Within SevenNet-0 (machine-learned potential), ordered Zr0.75Ti0.25Se2 (space group No. 38) is found to have a volume of 30.5 A^3/atom. Experimentally, Li (Im-3m) has a volume of 21.63 Å³/atom (293 K, diffraction). bcc Li was studied in PET-MAD-S 1.6 (machine-learned potential), where its volume equals 21.4 A^3/atom. GeSi5 (space group No. 10) was studied in PET-OMAD-S (machine-learned potential), where its volume equals 20.4 A^3/atom. Within PBEsol, In3P2As (space group No. 9) (under uniaxial strain of +1% in the [001] direction) is found to have a volume of 26.3 A^3/atom. SnWO5 (space group No. 38) was studied in PET-OMat-S (machine-learned potential), where its volume equals 14.6 A^3/atom. PtNi3GeSi3 (space group Pm) (+1% uniaxial strain along [100]) was studied in PBEsol, where its volume equals 13.0 A^3/atom. Within PET-OMat-S+D3(BJ) (machine-learned potential), NaTaN2 (space group No. 166) is found to have a volume of 11.8 A^3/atom. Within PBE, orthorhombic MgSiN2 (space group No. 33) (+0.8% (001) biaxial strain) is found to have a volume of 11.0 A^3/atom. Within PET-OMat-S (machine-learned potential), HfZrMoN3 (space group No. 156) is found to have a volume of 11.3 A^3/atom. Within PBEsol, ordered Ba0.5Sr0.5Zr0.5Ti0.5O3 (space group No. 25) is found to have a volume of 13.4 A^3/atom. Sr2HgP2 (space group No. 72) was studied in PET-OMat-S (machine-learned potential), where its volume equals 27.9 A^3/atom. Within PBE, WVO4 (space group No. 65) (under uniaxial strain of -2.4% in the [100] direction) is found to have a volume of 10.7 A^3/atom. Measurements on unstrained NbN (P63/mmc) find a volume of 10.55 Å³/atom (diffraction). delta′-NbN (under uniaxial strain of +2.4% in the [0001] direction) was studied in PET-MAD-S 1.6 (machine-learned potential), where its volume equals 10.9 A^3/atom. Cs2Pt3S2Se2 (space group No. 42) (under uniaxial strain of -3% in the [100] direction) was studied in PBEsol, where its volume equals 27.3 A^3/atom. Within SevenNet-0 (machine-learned potential), InGa5As3Sb3 (space group No. 8) is found to have a volume of 27.7 A^3/atom. ordered Hf0.5Ti0.5S2 (space group No. 115) was studied in r²SCAN, where its volume equals 19.4 A^3/atom. Experiment gives unstrained GeO2 (P42/mnm) a volume of 9.23 Å³/atom (diffraction). Within PET-OMAD-S+D3(BJ) (machine-learned potential), GeO2 (space group Pccn) (+1.5% biaxial strain in the (001) plane) is found to have a volume of 16.0 A^3/atom. ordered ThNBr0.5Cl0.5 (space group No. 11) (-3% (001) biaxial strain) was studied in r²SCAN, where its volume equals 19.7 A^3/atom. In the lab, Mn2O3 (Ia-3) shows a volume of 10.45 Å³/atom (diffraction). corundum-type Mn2O3 (space group No. 167) was studied in PET-OMat-S (machine-learned potential) (remark: not the ground state), where its volume equals 10.8 A^3/atom. Experiment gives ReO3 (Pm-3m) at ambient pressure a volume of 13.02 Å³/atom (diffraction). Within PBEsol, cubic ReO3 (at 5 GPa) is found to have a volume of 13.1 A^3/atom. Ti3Nb3Al2C4 (space group P-3m1) (+1% biaxial strain in the (0001) plane) was studied in MACE-MPA-0 (machine-learned potential), where its volume equals 13.3 A^3/atom. Within PBE, vacancy-ordered double perovskite Cs2HfCl6 is found to have a volume of 34.4 A^3/atom. Measurements on unstrained MoN (P63mc) find a volume of 10.01 Å³/atom (diffraction). Within PET-OMAD-S (machine-learned potential), MoN (space group No. 194) (-1.6% (0001) biaxial strain) is found to have a volume of 9.6 A^3/atom. Experiment gives unstrained La2Ti2O7 (P21) a volume of 12.65 Å³/atom (diffraction). La2Ti2O7 (space group Cmc21) (-1% biaxial strain in the (010) plane) was studied in PBEsol, where its volume equals 12.3 A^3/atom.